First-principles data

According to LDA, CoCuNiSi$_3$ (R3m) has a mean density of states in a window of roughly ±0.4 eV centred on E$_F$ of 0.455 states/eV per atom.

According to LAK, Ni$_2$In$_3$ (P$\bar{3}$m1) (remark: doubtful: it includes the strain energy of another functional's geometry) has a formation enthalpy of -0.13 eV atom⁻¹. In the lab, it shows a formation enthalpy of -104 kJ/mol, or -0.215 eV per atom (at 298 K).

At the LDA level, TiPdAu (Cmme) (2 + 2 superlattice) shows a mean density of states in a window of roughly ±0.4 eV centred on E$_F$ of 0.540 states/eV per atom.

According to MACE-MPA-0 (machine-learned potential), CoNi (P4/nmm) (2 + 2 superlattice) has a V/N of 10.9 Å³/atom.

According to evGW@r²SCAN, SnGeSe4 (I-4) (3 + 3 superlattice) has a median optical transition energy of 6.106 eV.

According to PET-OMat-S (machine-learned potential), TaVIr$_2$ (P4/mmm) (superlattice period 1 + 1) has a formation enthalpy of -0.55 eV atom⁻¹.

At the r2SCAN level, CaNiPdGeSi (P4/nmm) (superlattice period 1 + 1) shows a V/N of 16.6 Å³/atom.

According to PBEsol, V$_5$Pt (Cmmm) has a V/N of 13.2 Å³/atom.